First-principles data

[DFT (r2SCAN)] AuC2Nb4Se (space group P-6m2): DOS at E_F with SOC = 0.46 per eV per atom
[DFT (r2SCAN)] F8Na2PbZn (space group Cmmm): average partial charge on sodium by Bader partitioning = 0.91 e, average partial charge on lead by Bader partitioning = 2.50 e, average partial charge on zinc by Bader partitioning = 1.50 e, average partial charge on fluorine by Bader partitioning = -0.73 e
[DFT (r2SCAN)] AgAuPt (space group C2/m): closest Ag–Ag contact distance = 2.79 angstrom, NN Pt–Au separation = 2.79 angstrom
[r2SCAN+U] CLi2MnO7P (space group P2_1/m): heat of formation = -2.21 eV atom⁻¹
[r2SCAN+rVV10] Bi2LaZn (space group I4/mmm): average partial charge on lanthanum by Bader partitioning = 1.46 e, average partial charge on zinc by Bader partitioning = -0.07 e, average partial charge on bismuth by Bader partitioning = -0.69 e
[DFT (r2SCAN)] Ba2InIr2Sn3 (space group Cm): hyperbolic bandwidth = 0.00 eV, interband ε_2 averaged over 800–2500 nm = 23
[DFT (r2SCAN)] NaBaAgGeS4 (space group I-4): heat of formation = -1.17 eV atom⁻¹
[hybrid DFT (HSE06)] Ba2F5O2V (space group P-1): calculated band gap = 5.11 eV
[r2SCAN+rVV10] Br2ErGeTb (space group P3m1): CBM effective mass = 0.30 m_e
[r2SCAN+U shifted to the HSE06 gap] O12P3V2 (space group P-1): zero-frequency electronic refractive index = 2.09, high-frequency dielectric constant = 4.38, refractive index at a wavelength of 589 nm = 2.56, Δn (long-wavelength limit) = 0.077, refractive-index anisotropy at 589 nm = 0.445, photon energy hν at the 1 per micron onset of direct absorption = 2.08 eV
[r2SCAN+rVV10] RbK2Sn2Br7 (space group Imm2): 5p orbital population per Sn atom (occupied states) = 1.6, 4p orbital population per Br atom (occupied states) = 5.5, DOS-weighted average of E − E_VBM over occupied Br 4p states = -2.38 eV
[r2SCAN+rVV10] Cl4Cs2KTl (space group P2/m): splitting of the top two valence bands = 0.96 eV
[DFT (r2SCAN)] CdLiO4P (space group Pna2_1): atomic volume = 11.6 Å³/atom; vs experimental value: volume = 11.54 Å³/atom (diffraction)
[DFT (r2SCAN)] F6SrZr (space group Fm-3m): B/G = 2.74, P-wave velocity V_P = 5.23 km/s, v_t = 2.59 km/s, mean sound speed = 2.91 km/s, Debye temperature = 310 K, κ_ph,min = 0.74 W/(m K)
[DFT (r2SCAN)] MoW3 (space group P2/m): 450 nm reflectance = 53 %, 550 nm reflectance = 57 %, 633 nm reflectance = 56 %, 650 nm reflectance = 56 %
[DFT (r2SCAN)] Ge2HfNb2Zr (space group I4mm): 4s orbital population per Ge atom (occupied states) = 1.3, band center ε_4s − E_F of occupied Ge states = -9.18 eV, 4p orbital population per Ge atom (occupied states) = 3.0, band center ε_4p − E_F of occupied Ge states = -3.06 eV